Calculated properties

crystal, symmetry, case, functional, volume per atom [A^3/atom], observed
CdI2-type hafnium(IV) selenide, -, -, r2SCAN+D3(BJ), 25.1, -
Ga₂TeSe, R3m, "biaxial ε∥ = +1.5%, (0001) plane", HSE06+D3, 28.6, -
IrNiSn4, P4/mmm, -, PET-OMat-S (machine-learned potential), 21.4, -
lanthanum aluminum germanide, I4₁md, -, GGA-PBEsol, 22.8, volume = 23.23 Å³/atom (diffraction)
LuCsS₂, P6₃/mmc, -, rMS-RPBEl, 28.7, -
SnTeS₄, P2/m, -, r2SCAN+rVV10, 23.9, -
MnP-type tungsten monophosphide, Pnma, -, MACE-MPA-0 (machine-learned potential), 14.6, volume = 14.39 Å³/atom (diffraction)
Al₃CuNiAuY₃, P6̄, -, optB86b-vdW, 19.2, -
Al₄NbZr, F4̄3m, "biaxial ε∥ = +0.5%, (001) plane", r2SCAN+rVV10, 16.7, -
Co₄Zr₃Ge₄, Immm, -, r²SCAN, 14.8, -
AlNaAsH, P6₃mc, -, vdW-DF-cx, 18.8, -
La₂Sr₂O₂S₃, C2/m, -, GGA-PBEsol, 24.5, -
MgAgCsTe₂, I4̄m2, -, r²SCAN, 34.0, -
RbK₃SeTe, R3m, -, MACE-MPA-0 (machine-learned potential), 44.3, -
ZnHg₃Te₄, Pm, under uniaxial strain of -1.2% in the [100] direction, Stillinger-Weber (force field), 32.1, -
BeHg3S4, I-42m, -, PET-OMat-S+D3(BJ) (machine-learned potential), 22.2, -
NiAs-type ScTe, P63/mmc, -1% uniaxial strain along [1-100], PET-MAD-S 1.6 (machine-learned potential), 25.6, -
Ba₂SSe, R3̄m, -, PET-OMAD-S+D3(BJ) (machine-learned potential), 32.3, -
Al₂SSe₂, Cc, -, r²SCAN, 24.4, -
Sn₃NO₄F₃, R3, at 5 gigapascals, HISS, 14.8, -
GaY₃N, Pm3̄m, -, MACE-MPA-0 (machine-learned potential), 21.5, -
AlGa₂InO₆, P1, -, HSE, 10.3, -
ThCr2Si2-type Ni₂LaAs₂, -, "biaxial ε∥ = +0.75%, (001) plane", HSE, 17.1, -
NiPtS₄, C2/m, -, DFT-LDA, 15.4, -
CuPtW, P4/nmm, -, r2SCAN-L, 14.5, -
karrooite (MgTi2O5), Cmcm, -, SevenNet-0+D3(BJ) (machine-learned potential), 11.5, volume = 11.37 Å³/atom (diffraction)
Al₂InNAs₂, I4̄m2, "biaxial ε∥ = +2%, (001) plane", SevenNet-0 (machine-learned potential), 19.5, -
PbGe₂Si₅, I4̄2m, -, PET-OMAD-S (machine-learned potential), 22.6, -
chalcopyrite InAuTe₂, -, -, vdW-DF2, 38.2, -
Cs2PdH6, Fm-3m, at 3 GPa, PET-MAD-S 1.6+D3(BJ) (machine-learned potential), 16.7, -
Sn4GeTe5, I4, -, GGA-PBEsol, 30.2, -
Ag4Al4S5O3, P1, -, GGA-PBEsol, 17.7, -